According to r²SCAN+SOC, Mo2Mn (I4/mmm, tetragonal) (on the lattice of Nb2Mn) has a DOS within ~0.2 eV of EF of 0.929 states/eV per atom, a largest on-site spin moment of 3.477 μB and a max. abs. orbital moment on a single atom of 0.020 μB.

According to GGA-PBEsol, Zr4CrFe3 (P4/mmm) has a crystal density of 7.776 g/cm³, an avg. NN distance rNN of 2.717 Å, a unit-cell parameter a of 3.141 Å, a length of lattice vector c of 12.65 Å and a mean distance d_avg of the 8 nearest atoms from the Zr site of 2.727 Å.

According to HSE, MoNi3 (P6_3/mmc, hexagonal) has a polycrystalline shear wave velocity of 3.120 km/s and a Debye temperature derived from elastic moduli of 461.7 K.

At the MACE-MPA-0 (machine-learned potential) level, Ni6Ga2Al (C2/m, monoclinic) shows a softest optical mode frequency at q = 0 (negative if unstable) of -69.15 cm⁻¹.

According to MACE-MPA-0 (machine-learned potential), SrRh4P3 (P4/mmm, tetragonal) has a bulk modulus B of 89 GPa.

At the r²SCAN level, ordered Rb0.5K0.5Co2Te2 (C2/m, monoclinic) (spins ferromagnetic) shows a net spin moment of 0.7 μ_B/atom.

At the r²SCAN+rVV10 level, LaYMn4Si4 (Cmmm) shows a net spin moment of 0.9 μ_B/atom.

According to r²SCAN, RuZn7 (Fm-3m, cubic) has a unit-cell parameter a of 7.607 Å, a crystal density of 8.429 g/cm³, an avg. NN distance rNN of 2.690 Å, a shortest center-to-vertex distance in the Ru coordination polyhedron of 2.690 Å and a distance from Ru to its farthest first-shell neighbor of 2.690 Å.

At the r²SCAN+D3(BJ) level, MgTiO3 (P4mm, tetragonal) (remark: doubtful) shows an electron effective mass of 1.02 m₀.

According to GGA-PBEsol, Y2Si2O7 (P21/m) (+6.75% shear strain between [001] and [010]) has an electron effective mass of 0.47 m₀.

At the PET-MAD-S 1.6 (machine-learned potential) level, Nb6Cr2Sn (Imm2, orthorhombic) (+3% biaxial strain in the (001) plane, other dimensions held) shows a strain-induced change in total energy of 29.18 meV/atom and a direction-averaged in-plane stress σip (positive for tension) of 8.779 GPa.

At the vdW-DF-cx level, La2PdP2 (P6_3/mmc, hexagonal) (at 1.5 GPa) shows a computed energy gap of 0.0 eV.

At the DD-RSH-CAM level, RbAgC2 (P4_2/mmc, tetragonal) shows a computed direct gap Eg,dir of 5.226 eV.

At the GGA-PBEsol level, ordered Sc2Si0.5Ge0.5O5 (I-4m2, tetragonal) (+1.5% shear strain between [110] and [001]) shows a strain-induced change in total energy of 0.749 meV/atom and a τ of 1.254 GPa.

At the PBEsol+DMFT level, NiAu5Ag2 (I4/mmm, tetragonal) shows a maximum dynamically screened moment of a d shell in the paramagnetic state of 0.422 μB, a maximum equal-time d-shell moment of 1.000 μB and a quasiparticle mass enhancement 1/Z of 1.781.

According to GW (G0W0 from PBEsol), B2 RuGa (+1.5% biaxial strain in the (001) plane) has a DOS within ~0.2 eV of EF of 0.870 states/eV per atom and an average Fermi velocity of 5.123 10⁵ m/s.

According to r²SCAN, α-TiCu4 (+1.5% biaxial strain in the (001) plane) has a DOS within ~0.2 eV of EF of 0.471 states/eV per atom, a strain-induced change in total energy of 1.418 meV/atom and a direction-averaged in-plane stress σip (positive for tension) of 1.203 GPa.

According to HSE, HfSiO4 (Cmmm, orthorhombic) has a volume of 10 Å³/atom. In experiments on HfSiO4 (I41/amd), the volume is 10.73 Å³/atom (diffraction).

According to DFT-LDA, Zr2N2Te (P6_3/mmc, hexagonal) has a DOS within ~0.2 eV of EF of 0.120 states/eV per atom.

According to GGA-PBEsol, Co5Ge3 (Cmmm, orthorhombic) has a DOS within ~0.2 eV of EF of 0.654 states/eV per atom, a near-EF spin polarization of -4.38 %, a largest on-site spin moment of 0.411 μB, a MAE (positive for easy axis) of 0.011 meV/atom, a Ku of 0.157 MJ/m³ and a mL (most magnetic element) of 0.009 μB.

At the PBEsol+D3(BJ) level, C8H4N2S2 (P21/c) (at 6 GPa) shows a hole effective mass (harmonic mean over directions) of 1.664 m₀.

At the BEEF-vdW level, Y2Cu2Ge (Cmmm, orthorhombic) shows a DOS within ~0.2 eV of EF of 0.662 states/eV per atom.

According to MACE-MPA-0 (machine-learned potential), ordered In0.2Al0.8As0.8Sb0.2 (R3m, rhombohedral) has a GH of 27.28 GPa, an E_Hill of 71.70 GPa, a c11 of 107.2 GPa, a c12 of 44.29 GPa, a c13 of 38.92 GPa and a c33 of 120.3 GPa.

According to GGA-PBEsol, Pb4SnS2Se3 (R-3m) has an enthalpy of formation of -0.5 eV atom⁻¹.

At the optB88-vdW level, TiCo2Al (P4/mmm, tetragonal) (on the lattice of TiRu2Al) shows a net spin moment of 0.3 μ_B/atom. Measurements on unstrained TiCo2Al (Fm-3m) find a saturation moment per atom of 0.1875 μB (5 K, SQUID magnetometry).

At the PET-OMAD-S (machine-learned potential) level, ordered In0.375Ga0.5Al0.125Sb (Pm, monoclinic) shows a bulk modulus B of 45 GPa.

At the GGA-PBEsol level, KBa2O6I (R-3) (-0.8% uniaxial strain along [11-20]) (remark: doubtful: the cells may differ in a second way, such as a distortion that only some of them made, so their differences needn't come from the stated change) shows a hole effective mass (harmonic mean over directions) of 2.097 m₀, a strain-induced change in total energy of -0.071 meV/atom and a uniaxial tensile stress (negative in compression) of 0.098 GPa.

According to GGA-PBEsol, VGe2 (P6_222, hexagonal) has a c33 of 371.5 GPa, a c44 of 108.5 GPa, a Hill-averaged Poisson ratio of 0.197, a polycrystalline longitudinal sound velocity of 6.289 km/s, a polycrystalline shear wave velocity of 3.863 km/s and a Debye temperature derived from elastic moduli of 524.0 K.

According to PET-OMAD-S (machine-learned potential), AgInSe2 (R-3m) (-1% uniaxial strain along [11-20]) has a volume of 22 Å³/atom. In experiments on unstrained AgInSe2 (I-42d), the volume is 27.00 Å³/atom (diffraction).

At the vdW-DF3-opt2 level, Ag2NiAl4 (R-3m, rhombohedral) shows a volume of 16 Å³/atom.

At the AM05 level, ordered HgIn0.5Al0.5Cl2 (Cm, monoclinic) (remark: doubtful: it relaxed to a cell whose proportions differ from the given one's by over 8%) shows a volume of 28 Å³/atom.

At the r²SCAN level, In2Si2O7 (C2/m) (-1.5% biaxial strain in the (010) plane) shows a strain-induced change in total energy of 4.889 meV/atom and a direction-averaged in-plane stress σip (positive for tension) of -4.021 GPa.